First-principles data

MS-B86bl run on Sr2CaZn (P4mm) finished: density of electronic states g(E) within roughly 0.2 eV on either side of the Fermi level = 0.988 states/eV per atom, Fermi-surface average of v_F = 3.363 10⁵ m/s
PET-OMat-S (machine-learned potential) run on CGe2Si7 (R3m) (remark: without LO-TO splitting) finished: highest-frequency Γ mode without LO–TO splitting = 617 cm-1
DFT-PBEsol run on Sr3Ca5N4Se (Cm) finished: bulk modulus B = 47 GPa
DFT-PBEsol run on Sr6Ir3Zn2Cd (Cm) finished: density of electronic states g(E) within roughly 0.4 eV on either side of the Fermi level = 0.595 states/eV per atom, VRH shear modulus G = 9.22 GPa, aggregate Young's modulus Y (VRH) = 24.64 GPa, largest normal-mode wavenumber at the simulation cell's Brillouin-zone center = 213.9 cm-1, ΔH_mix relative to Sr2IrZn (R3m) and Sr2IrCd (R3m) = 0.735 meV/atom, Voigt-Reuss-Hill Poisson ratio ν_VRH = 0.336
DFT-HSE06 run on Cd4SSe3 (Pm), +1.6% biaxial strain in the (001) plane (remark: without LO-TO splitting) finished: highest-frequency Γ mode without LO–TO splitting = 254 cm-1
DFT-HSE06 run on InAuNiSn (P3m1), (11-20) in-plane biaxial strain of +1.5% finished: volume per atom = 19.8 Å³/atom
DFT-HSE06 run on Lu3ScIn4 (I4/mmm) finished: calculated band gap = 0.00 eV
PET-MAD-S 1.6 (machine-learned potential) run on NbWHfC3 (P3m1) (remark: without LO-TO splitting) finished: highest-frequency Γ mode without LO–TO splitting = 721 cm-1
DFT (LDA) run on Sc2RuIr (P4/mmm) finished: lowest Γ-point phonon frequency excluding acoustic modes (imaginary reported as negative) = 132.9 cm-1
DFT-r2SCAN run on Ba5P4 (Cmce), +3% biaxial strain parallel to (001), zero out-of-plane strain finished: calculated E_g (direct) = 1.400 eV
DFT-HSE06 run on NiZn2Si (I4/mmm) finished: θ_D from elastic constants = 324.4 K
TASK run on K2BaMgP2 (P-4m2) finished: hole eff. mass (directional harmonic avg.) = 3.544 m_0
PET-OMAD-S (machine-learned potential) run on Ti2W3 (R-3m) finished: lowest Γ-point phonon frequency excluding acoustic modes (imaginary reported as negative) = 138.7 cm-1
DFT-r2SCAN run on ferroelectric LiNbO3 (R3c), +0.5% biaxial strain in the (0001) plane finished: strain along the (0001) plane normal = -0.282 %
DFT-HSE06 run on CdCN2 (R-3m), -0.75% uniaxial strain along [11-20] finished: calculated band gap = 3.60 eV
r²SCAN+D3(BJ) run on GaSeCl (P2_1/m) finished: density = 3.911 g/cm3, average nearest-neighbour interatomic distance = 2.235 Å, lattice constant a = 5.492 Å, b = 3.796 Å, c-axis length = 7.500 Å, β angle of the conventional unit cell = 90.75 degrees [measured: GaSeCl (phase not stated): density = 3.54 g/cm³]
GAM run on Y2CoPtC (P4/mmm) finished: density of electronic states g(E) within roughly 0.4 eV on either side of the Fermi level = 0.545 states/eV per atom
DFT-PBEsol run on Ta2Ru2VN5 (P-6m2) finished: formation energy = -0.46 eV per atom
PET-MAD-S 1.6 (machine-learned potential) run on Ru3CuSi2 (P4/mmm) finished: bulk modulus B = 219 GPa
r²SCAN+D3(BJ) run on Sb2Te (P4/nmm) finished: density = 6.469 g/cm3, average nearest-neighbour interatomic distance = 3.005 Å, lattice constant a = 3.793 Å, c-axis length = 13.24 Å, avg. 1NN shell distance (Sb site) = 3.676 Å
DFT-r2SCAN run on MgRuGe2O6 (C2/m), with the lattice vectors of MgRuPb2O6 (remark: doubtful) finished: lowest Γ-point phonon frequency excluding acoustic modes (imaginary reported as negative) = -95.44 cm-1
PET-OMAD-S (machine-learned potential) run on InGa3Al3P7 (R3m) finished: VRH shear modulus G = 40.90 GPa, aggregate Young's modulus Y (VRH) = 104.4 GPa, elastic stiffness c11 = 139.9 GPa, elastic stiffness c12 = 49.83 GPa, elastic stiffness c13 = 41.51 GPa, elastic stiffness c33 = 153.6 GPa
DFT-HSE06 run on MoPdGeSi (Pmn2_1) finished: lowest Γ-point phonon frequency excluding acoustic modes (imaginary reported as negative) = 104.4 cm-1
DFT-PBEsol run on TaNbCo3Cu (R3m), (0001) in-plane biaxial strain of +1.5% finished: density of electronic states g(E) within roughly 0.2 eV on either side of the Fermi level = 1.160 states/eV per atom, strain energy E_s = 7.695 meV/atom, direction-averaged in-plane stress σ_ip (positive for tension) = 6.500 GPa
mBJ run on Na2YBiTe4 (P2/m), (100) in-plane biaxial strain of +2% finished: calculated E_g (direct) = 1.885 eV
MACE-MPA-0 (machine-learned potential) run on rhombohedral BaTiO3 (R3m), +1.6% biaxial strain in the (11-20) plane finished: volume per atom = 13.8 Å³/atom [measured: unstrained BaTiO3 (R3m): volume = 12.85 Å³/atom (diffraction)]
DFT-HSE06 run on RbLi2Bi (Pmmn) finished: calculated band gap = 0.72 eV
MACE-MPA-0 (machine-learned potential) run on AgSc2AsSe2 (I-4m2), +3% [100] uniaxial strain finished: strain energy E_s = 2.248 meV/atom, uniaxial tensile stress (negative in compression) = 0.809 GPa
MACE-MPA-0 (machine-learned potential) run on LaAu4In (F-43m) finished: largest normal-mode wavenumber at the simulation cell's Brillouin-zone center = 170.9 cm-1
DFT (LDA) run on Rb2AgAlCl6 (Fm-3m) (remark: doubtful: it includes the strain energy of another functional's geometry) finished: formation energy = -1.69 eV per atom
EAM (force field) run on Au6Ag (P4/mmm) finished: VRH shear modulus G = 29.24 GPa, aggregate Young's modulus Y (VRH) = 82.34 GPa, elastic stiffness c11 = 171.1 GPa, elastic stiffness c12 = 145.5 GPa, elastic stiffness c13 = 135.5 GPa, elastic stiffness c33 = 169.1 GPa
MACE-MPA-0 (machine-learned potential) run on BaPbBO3Br (P3), (0001) in-plane biaxial strain of +2.4% finished: strain energy E_s = 6.668 meV/atom, direction-averaged in-plane stress σ_ip (positive for tension) = 1.723 GPa